| Formula | Symmetry | System | Theory | Remark | Result | experiment |
|---|---|---|---|---|---|---|
| InMg2N | No. 166 | - | DFT-HSE06 | - | lowest optical phonon at the zone centre (negative if imaginary) 41.72 cm⁻¹ | - |
| wurtzite GaN | No. 186 | +1% (10-10) biaxial strain | TM | - | volume 11.6 Å³ per atom | unstrained GaN (P63mc): volume = 11.52 Å³/atom (diffraction) |
| MoCs2OBr5 | No. 107 | +3% (001) biaxial strain, out-of-plane dimension fixed | DFT-PBEsol | without LO-TO splitting | top optical phonon 963 cm⁻¹ | - |
| Cs2TeO4 | No. 139 | - | DFT-HSE06 | - | elastic Debye temperature 245.5 K | - |
| KNaAg2C4N4 | P2/m | at 8 GPa | PBE0 | - | calculated band gap 4.23 eV | - |
| LuFCl2 | C2/c | at 16 GPa | MS0 | - | volume 16.5 Å³ per atom | - |
| SnPbS2 | No. 59 | - | DFT-PBEsol | - | volume 24.6 Å³ per atom | - |
| TlCdInI3Br3 | P1 | - | DFT-HSE06 | - | mean distance from I to its 2 nearest neighbours 2.938 Å | - |
| Na2AsH | No. 107 | - | DFT-r2SCAN | - | volume 21.5 Å³ per atom | - |
| Hg4MgSe4Te | No. 119 | +3.6% (001) biaxial strain | DFT-r2SCAN | - | calculated band gap 0.00 eV | - |
| HgCu2Br2I2 | No. 1 | - | GFN1-xTB (tight binding) | - | bulk modulus 20 GPa | - |
| BaLiSn | P63/mmc | - | MACE-MPA-0 (machine-learned potential) | without LO-TO splitting | top optical phonon 257 cm⁻¹ | - |
| InPdTiZr | No. 99 | - | WC | - | calculated band gap 0.00 eV | - |
| CrMgBa2O6 | No. 139 | constrained to the Sr2MgCrO6 lattice | DFT-PBEsol | - | calculated band gap 0.57 eV | - |
| ZnSe | No. 156 | constrained to the ZnS lattice | r2SCAN+SOC | - | calculated smallest direct gap 2.434 eV | unstrained ZnSe (zincblende, F-43m): band gap = 2.7 eV (298 K) |
| Zr5AlC2 | P-6m2 | - | SCAN | - | density of states within about 0.2 eV of the Fermi level 0.390 states/eV per atom | - |